SnMo2WS8 [P-6m2, no. 187], neutral missing S atom (site 3 of 4), 48-atom cell by rVV10 => DOS near EF (about ±0.4 eV) 0.159 states/eV per atom
A15 IrTi3 [Pm-3n, no. 223], Cu at the Ti position, 1 in 24 by HISS => DOS near EF (about ±0.4 eV) 0.607 states/eV per atom
Ir2ErSi2 [I4/mmm, no. 139] by HSE => DOS near EF (about ±0.4 eV) 0.232 states/eV per atom, spin polarisation of the electronic states near the Fermi level 1.80 %, maximum local spin moment 3.005 Bohr magnetons; vs expt.: ordered moment = 8.76 μB (for Er, neutron diffraction and Mössbauer study)
PbRu17B18 [R3m, no. 160] by WC => DOS near EF (about ±0.4 eV) 0.329 states/eV per atom